Computed values

In experiments on WSi2 (I4/mmm), the highest zone-centre phonon is 450 cm⁻¹ (film, Raman scattering). Calculations on hexagonal WSi2 (P6222) (biaxially strained by +2% in the (10-10) plane) with PET-MAD-S 1.6+D3(BJ) (machine-learned potential) (remark: without LO-TO splitting) yield a top optical phonon of 423 cm-1. With DFT-r2SCAN, we obtain for BaGa2 (I41/amd) a volume of 28.6 Å³/atom. In the lab, Ni2In (P63/mmc) shows a volume of 12.97 Å³/atom (diffraction). With TPSS, we obtain for Ni2In (Fd-3m) a volume of 13.6 Å³/atom. Calculations on Cs2Li2ZrSe4 (C222) with DFT-PBEsol yield a mean electronic relative permittivity of 4.301 and a long-wavelength refractive index (mean over directions) of 2.074. With DFT-HSE06, we obtain for ordered Mg0.5Cd0.5S (P4/mmm) (remark: without LO-TO splitting) a top optical phonon of 275 cm-1. As measured, GaTe (C2/m) has a volume of 29.94 Å³/atom (diffraction). Calculations on rock-salt GaTe (Fm-3m) with DFT (LDA) yield a volume of 24.4 Å³/atom. Calculations on CaPdAg4 (F-43m) (biaxially strained by +1% in the (111) plane) with DFT-PBEsol (remark: without LO-TO splitting) yield a top optical phonon of 264 cm-1. With SOGGA, we obtain for IrPdCuGa (F-43m) (biaxially strained by +2% in the (001) plane) a lowest optical phonon at the zone centre (negative if imaginary) of 139.5 cm⁻¹.